Simulation summary

| Compound | Symmetry | Theory | Volume [Å³/atom] | measured |
|---|---|---|---|---|
| monoclinic As1 Ge1 Sb1 Se5 | C2 | r2SCAN+rVV10 | 27 | - |
| orthorhombic Mg2 Sc2 Se5 | C222 | r2SCAN+rVV10 | 22 | - |
| monoclinic B2 Ga3 Nb1 | P2/c | r²SCAN | 15 | - |
| rhombohedral Cr1 Fe4 Nb2 Zr1 | R3m | r²SCAN | 14 | - |
| orthorhombic B2 Co3 | Cmc21 | r²SCAN | 8 | - |
| orthorhombic B1 Be1 W1 | Pnma | r²SCAN | 9 | - |
| orthorhombic Ga1 Ni3 P3 | Amm2 | r2SCAN+rVV10 | 14 | - |
| triclinic Cl2 F1 Ga1 | P-1 | r2SCAN+rVV10 | 22 | - |
| monoclinic Hf2 Te5 | C2/m | r2SCAN+rVV10 | 32 | - |
| monoclinic La2 Ni1 | C2/m | r²SCAN | 28 | - |
| monoclinic Fe3 Li5 O16 P4 | P21/c | r2SCAN+U | 10 | - |
| triclinic Al1 Bi1 F4 Se2 | P1 | r2SCAN+rVV10 | 18 | - |
| hexagonal Mo1 Ni1 O3 | P6322 | r2SCAN+U | 10 | - |
| orthorhombic Mg1 Rb1 S3 Sc1 | Cmcm | r2SCAN+rVV10 | 24 | - |
| trigonal silver selenite (Ag2SeO3) | P-3 | r2SCAN+rVV10 | 14 | Ag2SeO3 (P21/c): volume = 14.53 Å³/atom (diffraction) |
| monoclinic La1 Nb1 S6 Sc2 | P21/c | r2SCAN+rVV10 | 21 | - |
| NaPb3PmO5 | Pmna | r²SCAN | 18 | - |
| trigonal Al1 Fe2 Sb1 | P-3m1 | r2SCAN+rVV10 | 17 | - |
| 3R-NbS2 | R3m | r2SCAN+rVV10 | 20 | - |
| monoclinic Mg5 P2 Te2 | P21/m | r2SCAN+rVV10 | 25 | - |
| trigonal As1 Ba1 N1 Sn2 | P3m1 | r²SCAN | 28 | - |
| Fe2NiSb2 | P-6m2 | r²SCAN | 17 | - |
| triclinic In1 O5 Ru1 Sr1 | P-1 | r²SCAN | 15 | - |
| RbAgSnBi2 | C2/m | r²SCAN | 35 | - |